First-principles data

When Hf<sub>2</sub>ZrC<sub>2</sub>N (No. 156) (under +2.4% of biaxial strain in the (0001) plane) is calculated with PBE, the lattice constant a is 3.356 Å and the lattice constant c is 7.929 Å.
We ran MACE-MPA-0 (machine-learned potential) on an YNiC<sub>2</sub>(010) slab (No. 38) (6.7 Å film) and found that its surface energy is 2.16 J/m².
We ran PBE on a neutral V<sub>N</sub> center in Cu<sub>2</sub>NF (No. 115) (32-atom cell, from the pure elements) and found that its formation energy is -1.56 eV.
We ran r2SCAN on Hf<sub>6</sub>C<sub>5</sub> (No. 12) and found that its density of states within about 0.4 eV of the Fermi level is 0.215 states/eV per atom.
When a neutral S<sub>Mo</sub> center (next to 6 S) in ordered MoS<sub>1.5</sub>Se<sub>0.5</sub> (No. 156) (24-atom cell) is calculated with PBE+D3(BJ) (remark: doubtful: the moment doesn't fit the electron count, so bands are partly filled on this k-mesh), the net spin moment of the cell is 0.856 μB and the largest spin moment on one atom is 0.146 μB.
We ran LDA on PtHg2GaPb2 (R-3m) and found that its density of states within about 0.4 eV of the Fermi level is 0.375 states/eV per atom.
Experimentally, GeSe (orthorhombic (GeS-type, Pnma)) has an ionisation energy of 5.47 eV (photoemission). We ran PBE0@PBE on a sheet of alpha-GeSe (Pnma) (2 layers) and found that its ionization energy is 5.12 eV.
When the (110) surface of half-Heusler ScAuSn (F-43m) (11.5 Å film) is calculated with SevenNet-l3i5 (machine-learned potential), the surface energy is 0.79 J/m².